{"compound": "YTh3", "space_group": "Pm-3m, #221", "method": "DFT (PBEsol)", "density of states within about 0.4 eV of the Fermi level [states/eV per atom]": 1.588}
{"compound": "CsCl-type CsH(110)", "space_group": "Pm-3m, #221", "system": "8.2 Å film", "method": "DFT (PBE)", "ionization energy [eV]": 2.8}
{"compound": "PtHg2GaPb2", "space_group": "R-3m, #166", "system": "Zn(Ga) defect, 1 in 4", "method": "DFT (PBE)", "lattice constant a [Å]": 4.723, "lattice constant c [Å]": 24.23, "mean distance from the doped site to its 8 nearest neighbours [Å]": 2.903, "change in volume per atom [%]": -0.939}
{"compound": "hexagonal close-packed Ru(10-10)", "system": "9.4 Å film", "method": "DFT-LDA", "remark": "doubtful: it includes the strain energy of another functional's geometry", "surface energy [J/m²]": 3.6}
{"compound": "ordered Hf0.6Zr0.4Se2", "space_group": "P-3m1, #164", "system": "Sb(Se) defect (site 1 of 5), 1 in 30", "method": "r2SCAN+D3(BJ)", "calculated gap between filled and empty levels [eV]": 0.000}
{"compound": "NaCl-type SnP(001)", "system": "22.4 Å film", "method": "DFT (PBE)", "remark": "doubtful", "surface energy [J/m²]": 0.4}
{"compound": "BaPbNb2O6", "space_group": "Fm-3m", "system": "neutral Ba interstitial, 30-atom cell, from the pure elements", "method": "DFT (PBEsol)", "formation energy [eV]": 6.4}
{"compound": "Ag", "space_group": "Fm-3m, #225", "system": "Pd(Ag) defect, 1 in 27", "method": "r2SCAN meta-GGA", "remark": "doubtful", "density of states within about 0.4 eV of the Fermi level [states/eV per atom]": 0.242}
{"compound": "SnSi3Ge3C", "space_group": "Cm, #8", "method": "r2SCAN meta-GGA", "formation energy [eV per atom]": 0.4}
{"compound": "NiSi(100)", "space_group": "Pmmn, #59", "system": "5.9 Å film", "method": "DFT (PBEsol)", "work function [eV]": 5.0, "experiment": "NiSi (Pnma): work function 4.84 eV"}
{"compound": "simple cubic Ge(001)", "system": "8.1 Å film", "method": "RPBE", "work function [eV]": 4.1, "experiment": "Ge (diamond, Fd-3m): work function 4.7 eV ((001) face, UPS)"}
{"compound": "HfZr3S8", "space_group": "P-3m1", "system": "sheet, 2 layers", "method": "HSE06@PBE", "ionization energy [eV]": 6.9}
{"compound": "WC-type MoN", "space_group": "P-6m2", "system": "(11-20) surface, 4.3 Å film", "method": "DFT (PBE)", "remark": "doubtful", "density of states at the Fermi level [states/eV per atom]": 0.904}
{"compound": "WMoSSe3", "space_group": "Cm", "method": "DFT (PBE)", "remark": "doubtful", "electron effective mass [electron masses]": 0.57}
{"compound": "ordered Ga0.8Al0.2P", "space_group": "R3m, #160", "method": "DFT-LDA", "electron effective mass [electron masses]": 0.33}
{"compound": "ZrCl4", "space_group": "P2/c, #13", "method": "r2SCAN+D3(BJ)", "formation energy [eV per atom]": -2.1, "experiment": "formation enthalpy -982 kJ/mol, or -2.036 eV/atom (298 K)"}
{"compound": "In2Ga4P3As3", "space_group": "P3m1, #156", "system": "Sn(In) defect (next to 4 As), 1 in 6", "method": "PBE+D3(BJ)", "remark": "doubtful", "net spin moment of the cell [μB]": 0.247, "largest spin moment on one atom [μB]": 0.027}
{"compound": "Sr4In2PN(010)", "space_group": "Amm2, #38", "system": "9.8 Å film", "method": "PET-OMat-S (machine-learned potential)", "surface energy [J/m²]": 0.5}
{"compound": "ReSTe(001)", "space_group": "F-43m, #216", "system": "10.2 Å film", "method": "DFT-LDA", "remark": "doubtful: it includes the strain energy of another functional's geometry", "surface energy [J/m²]": 0.8}
{"compound": "CdNiSe2", "space_group": "R3m", "system": "(11-20) surface, 8.2 Å film", "method": "DFT (PBEsol)", "work function [eV]": 5.1}
{"compound": "D023 TiAl3", "method": "DFT (PBE)", "formation energy [eV per atom]": -0.4, "experiment": "TiAl3 (DO22, I4/mmm): formation enthalpy -146.4 kJ/mol (298 K)"}
{"compound": "hcp Cu", "system": "under -1.2% of biaxial strain in the (0001) plane", "method": "r2SCAN meta-GGA", "remark": "doubtful", "density of states within about 0.4 eV of the Fermi level [states/eV per atom]": 0.299}
{"compound": "Pd", "system": "(110) film, about 8 Å thick, with Pt for the outermost Pd", "method": "DFT (PBE)", "calculated band gap [eV]": 0.0}
{"compound": "2H-SnS2", "space_group": "P-3m1", "system": "sheet, 3 layers", "method": "PBE+D3(BJ)", "ionization energy [eV]": 6.7, "experiment": "SnS2 (P-3m1): ionisation energy 6.54 eV"}